According to SevenNet-0 (machine-learned potential), TaLaPbSrO$_{6}$ (Cm, #8) has a lowest ω$_{opt}$(Γ) (< 0 if imaginary) of 28.02 cm^-1.

According to DFT (r2SCAN), GaNi$_{2}$Cd (P4/mmm, #123) (at the lattice parameters of MgNi$_{2}$Ga) has an intrinsic resistivity at 300 K of 8.6 micro-ohm cm.

According to hybrid DFT (HSE06), Al$_{2}$Ga$_{2}$P$_{3}$Sb (C2, #5) has a shortest center-to-vertex distance in the Sb coordination polyhedron of 2.591 Å and a largest Sb–ligand distance in the first coordination shell of 2.605 Å.

According to DFT (LDA), ZnNiHfMg (F$\bar{4}$3m, #216) (at the lattice parameters of MgHfPtZn) (remark: without LO-TO splitting) has a highest phonon wavenumber at q = 0 (without LO–TO splitting) of 257 cm^-1.

According to DFT-PBEsol, Cu$_{2}$LiSr (R$\bar{3}$m, #166) has a Fermi velocity averaged over the Fermi surface of 5.862 10⁵ m/s, a VRH shear modulus G of 21.06 GPa, a Hill Young's modulus E$_{H}$ of 53.61 GPa, a C$_{11}$ of 78.37 GPa, a C$_{12}$ of 27.59 GPa and a C$_{13}$ of 17.90 GPa.

At the DFT-PBEsol level, ScYC (P2/m, #10) (ε_[010] = +1.6%, uniaxial) shows a density of electronic states g(E) within roughly 0.2 eV on either side of the Fermi level of 0.930 states/eV per atom, an energy difference ΔE with respect to the unstrained lattice of 2.357 meV atom⁻¹ and a tension-positive uniaxial stress of 2.158 GPa.

At the DFT (LDA) level, NiAgP (P$\bar{6}$m2, #187) shows a V/N of 13.9 Å³ per atom.

According to DFT-PBEsol, Ba3SiO (Imma) (remark: doubtful) has a VRH shear modulus G of 10.44 GPa, a Hill Young's modulus E$_{H}$ of 28.94 GPa, a Poisson's ratio (Voigt–Reuss–Hill average) of 0.386, a polycrystalline longitudinal sound velocity of 3.312 km s⁻¹, a transverse acoustic velocity v$_{T}$ in polycrystalline form of 1.426 km s⁻¹ and a Debye temperature from elastic constants of 155.2 K.

At the DFT (r2SCAN) level, ZrLi$_{2}$KCsSe$_{4}$ (P2, #3) (ε_[100] = -3%, uniaxial) shows a static dielectric constant ε$_{0}$ of 10.3.

At the DFT (r2SCAN) level, kotulskite (palladium monotelluride) (P6$_{3}$/mmc, #194) (+0.5% isotropic strain within the (0001) plane) shows a lowest ω$_{opt}$(Γ) (< 0 if imaginary) of 68.65 cm^-1.

At the SevenNet-0+D3(BJ) (machine-learned potential) level, As$_{2}$SeSCl$_{2}$ (Pm, #6) shows a V/N of 23.7 Å³ per atom.

At the GFN1-xTB (tight binding) level, ordered Sn$_{0.25}$Si$_{0.75}$ (P$\bar{4}$m2, #115) (1 GPa) (remark: without LO-TO splitting) shows a highest phonon wavenumber at q = 0 (without LO–TO splitting) of 466 cm^-1.

At the PET-OMat-S (machine-learned potential) level, copper germanium telluride (Cu$_{2}$GeTe$_{3}$) (Imm2, #44) shows a V/N of 27.5 Å³ per atom.

According to DFT (r2SCAN), monoclinic WO3 (P21/c) (+2% uniaxial strain along [010]) has a V/N of 13.5 Å³ per atom. Experimentally, unstrained WO3 (P21/c) has a volume of 13.22 Å³/atom (diffraction).

At the DFT (r2SCAN) level, NbTaLu$_{4}$K$_{2}$O$_{12}$ (Cm, #8) (remark: doubtful) shows a hole eff. mass (directional harmonic avg.) of 1.997 m₀.

At the DFT (r2SCAN) level, paramontroseite VO2 (Pnma) (-2% biaxial strain in the (001) plane) shows a magnetic moment per atom of 0.33 μ_B/atom.

At the DFT (r2SCAN) level, FeSeS (Pmn21) (+1.5% shear strain between [010] and [001]) shows an average nearest-neighbour interatomic distance of 2.269 Å, a shortest center-to-vertex distance in the S coordination polyhedron of 2.218 Å and a largest S–ligand distance in the first coordination shell of 2.396 Å.

According to hybrid DFT (HSE06), CuPt4 (I4/m) (-1.6% biaxial strain in the (001) plane) has a computed band-gap energy of 0.00 eV.

At the DFT-PBEsol level, PbFCl-type gadolinium oxide chloride (remark: without LO-TO splitting) shows a highest phonon wavenumber at q = 0 (without LO–TO splitting) of 543 cm^-1.

At the DFT-PBEsol level, YCsS$_{2}$ (P6$_{3}$/mmc, #194) shows a lowest ω$_{opt}$(Γ) (< 0 if imaginary) of 45.81 cm^-1.

According to r2SCAN+SOC, AlPdTi (P6$_{3}$/mmc, #194) (+2% isotropic strain within the (0001) plane) has a density of electronic states g(E) within roughly 0.2 eV on either side of the Fermi level of 0.650 states/eV per atom, an energy difference ΔE with respect to the unstrained lattice of 9.722 meV atom⁻¹ and an avg. in-plane stress (+ = tension) of 5.348 GPa.

At the hybrid DFT (HSE06) level, Pb4SnSe5 (R-3m) shows a computed min. direct gap of 0.531 eV.

At the PET-OMat-S (machine-learned potential) level, Cu$_{3}$RbS$_{2}$ (C2/m, #12) shows a formation enthalpy of -0.46 eV per atom.

According to DFT (LDA), ordered Mg$_{0.5}$Cd$_{0.5}$As$_{2}$ (F222, #22) has a formation energy referenced to the I4122 phases of CdAs$_{2}$ and MgAs$_{2}$ of 0.017 meV atom⁻¹.